Simulation summary

copper(II) molybdate-III, (001) biaxial strain, ε = -1%; r²SCAN; volume 11.0 Å³/atom; vs observed: unstrained CuMoO4 (P-1): volume = 11.13 Å³/atom (diffraction)
Cu<sub>3</sub>AlTi (R3m), R3m-ordered, unlike-pair fraction 57%; PBEsol; density of states within about 0.4 eV of the Fermi level 0.697 states/eV per atom; spin polarisation near the Fermi level 7.95 %; largest spin moment on one atom 0.157 μB
AlCr<sub>2</sub>Ta<sub>2</sub>C<sub>3</sub> (P6<sub>3</sub>/mmc), (0001) biaxial strain, ε = +0.5%; r²SCAN; density of states within about 0.4 eV of the Fermi level 0.237 states/eV per atom; spin polarisation near the Fermi level -2.31 %; largest spin moment on one atom 1.722 μB
AgPdK<sub>5</sub>O<sub>2</sub> (P4/mmm), ε = +2% along [001], all other strain components zero; M06-2X (remark: doubtful); theoretical smallest direct gap 3.236 eV